DFT results

[DFT-PBEsol] Hf1 O6 Sr2 Zr1 (P4/mcc) (remark: doubtful): hole mass (harmonic mean over directions) = 2.606 m_e
[DFT (LDA)] titanium monoboride (TiB) (Pnma), under biaxial strain of -0.5% in the (001) plane: density of states within about 0.2 eV of the Fermi level = 0.503 states/eV per atom, energy relative to the unstrained cell = 1.253 meV/atom, mean in-plane stress, positive in tension = -2.915 GPa
[PET-MAD-S 1.6 (machine-learned potential)] Al3 Ga1 In2 N6 (Cm): lowest optical phonon at the zone centre (negative if imaginary) = 99.01 cm⁻¹
[DFT (r2SCAN)] SnSiGe2 (P-4m2): theoretical smallest direct gap = 0.347 eV
[DFT-PBEsol] K1 Mo1 S2 (P-1): lattice constant a = 6.755 Å, lattice constant b = 6.884 Å, lattice constant c = 7.475 Å, density = 4.351 g/cm³, mean distance to the nearest neighbour = 2.542 Å, shortest distance from S to its first shell of neighbours = 2.359 Å
[DFT-PBEsol] Ba3 Nb1 O9 Sr1 Ta1 (P3m1): energy of formation = -3.04 eV/atom
[DFT-PBE] MnFe2PdNi8 (P4mm), -0.75% uniaxial strain along [001]: theoretical band gap = 0.00 eV
[DFT-PBE] double perovskite Ba2MnMoO6 (Fm-3m): largest spin moment on one atom = 4.069 μB; vs observed: ordered moment 3.87 μB (for Mn, 1.5 K, neutron powder diffraction)